First-principles data

We ran GGA-PBE on cubic BaSrHf2O6 in #225 (+1% biaxial strain in the (111) plane) and found that its strain energy per atom is 2.571 meV atom⁻¹ and its avg. in-plane stress (+ = tension) is 2.931 GPa. When cubic Sr2AgO6I in #225 is calculated with MACE-MPA-0 (machine-learned potential), the K0 is 92 GPa. We ran PBE+D3(BJ) on 3R-indium monoselenide and found that its lowest zone-centre optic mode frequency (negative when imaginary) is 38.42 cm-1. When TaMo in Cmmm (+0.75% biaxial strain in the (100) plane) is calculated with PET-OMat-S (machine-learned potential), the strain energy per atom is 1.888 meV atom⁻¹ and the avg. in-plane stress (+ = tension) is 2.397 GPa. When trigonal InBPSb in #156 is calculated with GGA-PBE, the near-Fermi-level density of states (DOS, window half-width ≈ 0.4 eV) is 0.327 states/eV per atom. We ran r2SCAN+rVV10 on rhombohedral MnCl2 (manganese(II) chloride) in #166 (on the lattice of CoCl2) and found that its G_VRH is 18.22 GPa, its E_Hill is 47.95 GPa, its elastic modulus C11 is 91.90 GPa, its elastic modulus C12 is 36.17 GPa, its elastic modulus C13 is 23.96 GPa and its elastic modulus C33 is 55.35 GPa. We ran LDA on orthorhombic AlB4N5 in #42 (remark: doubtful: it includes the strain energy of another functional's geometry) and found that its formation energy is -1.1 eV atom⁻¹. When tetragonal In2AsAlN4 in #121 is calculated with GGA-PBE, the atomic volume is 14 Å^3/atom. When hexagonal Sn3Sb4 in #176 (at 1.5 GPa) is calculated with HSE06, the theoretical band gap is 0.0 eV. When hexagonal BaY2Zr in #187 is calculated with GGA-PBE, the atomic volume is 34 Å^3/atom. We ran GGA-PBEsol on tetragonal ordered Hf0.5Zr0.5O2 in #115 (+3% uniaxial strain along [110], other dimensions held) and found that its theoretical min. direct gap is 4.007 eV. We ran GGA-PBEsol on 3R β-CuCNS in #160 and found that its static k value is 6. When tetragonal YTaO4 (yttrium tantalate) in #115 (at 3 GPa) is calculated with GGA-PBE, the theoretical min. direct gap is 2.864 eV. In experiments on YTaO4 (C2/c) at ambient pressure, the band gap is 5.0 eV (transmittance). When rhombohedral ordered GaP0.2As0.8 in #160 is calculated with PET-OMat-S (machine-learned potential), the G_VRH is 39.85 GPa, the E_Hill is 98.61 GPa, the νH is 0.237, the empirically predicted hardness HV is 6.017 GPa, the longitudinal wave velocity of the polycrystalline aggregate is 4.880 km/s and the shear sound speed (polycrystalline) is 2.864 km/s. When monoclinic Sn2Si4C3Ge3 in #8 (+1.2% biaxial strain in the (010) plane) is calculated with r²SCAN (remark: doubtful), the near-Fermi-level density of states (DOS, window half-width ≈ 0.4 eV) is 0.154 states/eV per atom. When hexagonal ordered W0.25Mo0.75Se2 in #187 is calculated with rev-vdW-DF2, the directionally averaged hole effective mass (harmonic mean) is 1.035 m_e.